With r2SCAN, we obtain for tetragonal barium strontium lead oxide (BaSr2PbO) (space group P4/mmm, tetragonal) a cell volume per atom of 29.9 A^3/atom.

With PBEsol, we obtain for orthorhombic zirconium tungsten silicide (ZrWSi4) (space group F222, orthorhombic) a cell volume per atom of 14.7 A^3/atom.

Measurements on VNi2 (Immm) find a volume of 11.57 Å³/atom (diffraction). With MEAM (force field), we obtain for Pt2Mo-type VNi2 (space group Immm, orthorhombic) (remark: doubtful: it relaxed to a cell whose proportions differ from the given one's by over 8%) a cell volume per atom of 12.1 A^3/atom.

Calculations on Sn2Ge2Se3Te (space group Pm) with LDA yield a cell volume per atom of 24.9 A^3/atom.

With PBEsol, we obtain for orthorhombic yttrium scandium indium nitride (YSc3InN5) (space group Imm2, orthorhombic) a cell volume per atom of 12.1 A^3/atom.

With PBE, we obtain for hexagonal lanthanum nickel tin hydride (LaNiSnH2) (space group P63/mmc, hexagonal) a cell volume per atom of 14.9 A^3/atom.

With PBEsol, we obtain for tetragonal yttrium scandium arsenide (YScAs2) (space group P4/mmm, tetragonal) a cell volume per atom of 21.9 A^3/atom.

With optB88-vdW, we obtain for SnSi4Ge5 (space group Cm) a cell volume per atom of 23.6 A^3/atom.